{"formula": "ZnAs2", "sg": "P21/c", "xc": "HSE06", "theoretical band-gap energy [eV]": 0.92, "observed": "band gap = 0.9 eV (298 K)"}
{"formula": "PaCl5 (protactinium(V) chloride)", "sg": "C2/c, #15", "xc": "HSE06", "theoretical band-gap energy [eV]": 3.79}
{"formula": "AsS2", "sg": "C2/m, #12", "xc": "HSE06", "theoretical band-gap energy [eV]": 1.65}
{"formula": "Bi4As2S3", "sg": "P-3m1, #164", "xc": "HSE06", "remark": "without spin-orbit coupling", "theoretical band-gap energy [eV]": 0.00}
{"formula": "spinel manganese thiochromite", "sg": "Fd-3m, #227", "xc": "HSE06", "theoretical band-gap energy [eV]": 2.20}
{"formula": "GaSr6N5", "sg": "P63/mcm, #193", "xc": "evGW0", "theoretical band-gap energy [eV]": 1.35}
{"formula": "CaZrO3 (calcium zirconium oxide)", "sg": "R3c, #161", "xc": "HSE06", "theoretical band-gap energy [eV]": 6.07}
{"formula": "NdK2P5O15", "sg": "Cc, #9", "xc": "DD-r2SCANH", "remark": "4f levels left out", "theoretical band-gap energy [eV]": 9.71}
{"formula": "GaCdBO4", "sg": "I-4, #82", "xc": "HSE06", "theoretical band-gap energy [eV]": 4.28}
{"formula": "RhSbSe", "sg": "P213, #198", "xc": "TASK", "theoretical band-gap energy [eV]": 0.96}
{"formula": "Sc2CdO4", "sg": "Fd-3m, #227", "xc": "DD-RSH-CAM with spin-orbit coupling", "theoretical band-gap energy [eV]": 5.77}
{"formula": "CdLu2O4", "sg": "Fd-3m, #227", "xc": "r2SCAN0", "theoretical band-gap energy [eV]": 4.93}
{"formula": "cubic HfO2", "sg": "Fm-3m", "xc": "HSE06", "theoretical band-gap energy [eV]": 5.41, "observed": "HfO2 (phase not stated): band gap = 5.68 eV"}
{"formula": "Rb3BP2", "sg": "C2/c, #15", "xc": "r2SCAN+rVV10", "theoretical band-gap energy [eV]": 2.04}
{"formula": "Zn2TaN3", "sg": "Cmc21", "xc": "DD-r2SCANH with spin-orbit coupling", "theoretical band-gap energy [eV]": 3.74, "observed": "Zn2TaN3 (alloy, P63mc): band gap = 2.4 eV (film, UV-Vis absorption)"}
{"formula": "Y3S4", "sg": "C2/m, #12", "xc": "r2SCAN+rVV10", "theoretical band-gap energy [eV]": 0.00}
{"formula": "Mn2Li2Si2O7", "sg": "Ama2, #40", "xc": "r2SCAN+U+rVV10", "theoretical band-gap energy [eV]": 3.33}
{"formula": "B4 magnesium selenide", "xc": "HSE06", "theoretical band-gap energy [eV]": 3.60, "observed": "MgSe (zincblende, F-43m): band gap = 4.0 eV"}
{"formula": "MgCd3S4", "sg": "P-43m", "xc": "G0W0 with spin-orbit coupling", "theoretical band-gap energy [eV]": 3.05}
{"formula": "Bi2TeS2", "sg": "R3m, #160", "xc": "HSE06", "theoretical band-gap energy [eV]": 1.16}
{"formula": "ZnYPO", "sg": "R-3m, #166", "xc": "r2SCAN+rVV10", "theoretical band-gap energy [eV]": 1.56}
{"formula": "Ta2Cu3Tl3S8", "sg": "C2, #5", "xc": "DD-r2SCANH with spin-orbit coupling", "theoretical band-gap energy [eV]": 2.87}
{"formula": "K4MnCl6 (potassium hexachloromanganate(II))", "sg": "R-3c, #167", "xc": "HSE06", "theoretical band-gap energy [eV]": 5.33}
{"formula": "HfSe3 (hafnium triselenide)", "sg": "P21/m, #11", "case": "start: HSE06", "xc": "GW (G0W0 from HSE06)", "theoretical band-gap energy [eV]": 1.00, "observed": "optical gap = 1.02 eV (ZrSe3 type, diffuse reflectance spectroscopy)"}